Simulation summary

compound  symmetry  case  observed  theory  remark  result
Cu2ZnSnS2Te2  Fmm2, orthorhombic  -  -  HSE06 hybrid DFT  -  theoretical bandgap energy 0.51 eV
CuTaO3  R-3, rhombohedral  -  -  r2SCAN meta-GGA  -  CBM effective mass 2.04 m_0
TiIr  Cmmm, orthorhombic  -  -  PET-OMat-S (machine-learned potential)  -  B_0 214 GPa
FrLuO2  P6_3/mmc, hexagonal  -  -  HSE03+SOC  -  average volume per atom 18.4 Å³/atom
PbZrO3  R-3  on the lattice of CaZrO3  -  DD-RSH-CAM  -  theoretical direct band gap 4.416 eV
Nb2In  I4/mmm, tetragonal  -  -  PET-OMat-S (machine-learned potential)  without LO-TO splitting  highest Γ-point phonon frequency 195 1/cm
MoTa2NbC4  Pmmm, orthorhombic  -  -  HSE06 hybrid DFT  -  theoretical bandgap energy 0.00 eV
MgHgZnTe3  P2, monoclinic  -  -  DFT (PBEsol)  -  average volume per atom 28.3 Å³/atom
Mg5HgO6  P-3m1, trigonal  -  -  DFT (PBEsol)  -  direction-averaged hole mass m_h (harmonic mean) 1.130 m_0
Au2CdSiS3Te  Cm, monoclinic  -  -  r2SCAN meta-GGA  -  average volume per atom 24.2 Å³/atom
KAgB2O4  Cm, monoclinic  -  -  MVS  -  CBM effective mass 0.78 m_0
double perovskite Ba2ScNbO6  Fm-3m, cubic  -  -  BEEF-vdW  -  average volume per atom 14.4 Å³/atom
Al3As2Sb  P3m1  -  -  r2SCAN meta-GGA  -  unit cell dimension a 4.132 Å; c-axis lattice parameter 10.15 Å; D_calc 3.903 g/cm3; mean nearest-neighbour distance 2.492 Å; shortest Sb–neighbor distance in the first coordination shell 2.596 Å; longest Sb–X distance (X = first-shell neighbor) 2.662 Å
W4GeSi7  Pmm2, orthorhombic  -  -  DFT-LDA  -  ΔE_f -0.38 eV/atom
Sr2Cu3Ge  R-3m, rhombohedral  fixed Sr2Pd3Ge cell  -  HISS  -  N(E) within ~0.2 eV of E_F 0.370 states/eV per atom
BaTiP2O8  P-3m1  -  -  LDA+U  -  average volume per atom 13.5 Å³/atom
Mn3Ir  Pm-3m  -  -  optB88-vdW  doubtful: it includes the strain energy of another functional's geometry  ΔE_f -0.07 eV/atom
IrAgCu3  Cm  -  -  DFT (PBEsol)  doubtful: it relaxed to a cell whose proportions differ from the given one's by over 8%  frequency of the lowest Γ-point optical mode (negative values denote imaginary frequencies) 51.37 1/cm
Ga2PSb  R3m, rhombohedral  -  -  HSE06 hybrid DFT  -  theoretical direct band gap 0.286 eV
Mg2Cd2SeS3  P1, triclinic  -  -  DD-r2SCANH  -  theoretical bandgap energy 3.43 eV
Mg6ZnO7  R-3m, rhombohedral  -  -  PET-OMat-S (machine-learned potential)  -  average volume per atom 9.7 Å³/atom
Al2PAs  P3m1, trigonal  under biaxial strain of +2.4% in the (0001) plane  -  DFT (PBEsol)  -  strain energy E_s 12.90 meV per atom; mean in-plane normal stress in the tension-positive convention 3.873 GPa
wurtzite ZnTe  -  +1.12% [0001]/[1-100] shear strain  ZnTe (P63mc): band gap 2.3 eV (nanostructure, micro-photoluminescence of single nanowires at room temperature)  DFT-LDA  -  theoretical direct band gap 1.029 eV
Ti4AuAsO2  P-6m2  -  -  OFR2  -  theoretical bandgap energy 0.00 eV